Calculated properties

r2SCAN gives Al4 La3 Sn2 (space group C2/m) an average distance between Al and its 6 nearest neighbours of 2.981 angstrom.

SevenNet-0 (machine-learned potential) gives Al3GaSe2S2Te2 (space group P1) a B0 of 20 GPa.

HSE06 gives a Nb_{Ge}⁰ center (next to 8 Nb and 2 Ta) in Ge3 Nb4 Ta1 (space group C2/c) (supercell size: 32 atoms) an electronic density of states near the Fermi level (within about 0.4 eV) of 0.460 states/eV per atom.

HSE06 gives the (001) face of Ba1 In6 Pt4 (space group I4̄2m) (5.0 Å slab) an electron work function of 4.0 eV.

Measurements on bulk SrCrO4 (monazite-type, P21/c) find a band gap of 2.45 eV (optical absorption). PBEsol gives the (001) surface of SrCrO4 (space group I41/a) (6.1 Å film) a computed bandgap energy of 2.6 eV.

r2SCAN gives V substituting for Mn in MnB (space group I41/amd) (1 in 16) a ΔE_sub of -0.4 eV.

r2SCAN predicts that a v_{Pt}⁰ center (next to 4 Mg and 5 Sc) in Mg1 Pt2 Sc3 (space group Pmc2₁) (supercell size: 24 atoms) has an average displacement of first-nearest-neighbor atoms away from the defect site of 0.040 angstrom and a largest host-atom relaxation distance of 0.219 angstrom.

HISS predicts that an ultrathin sheet of I2 S2 Zr1 (space group P1̄) (1-layer-thick film) has a computed bandgap energy of 2.8 eV.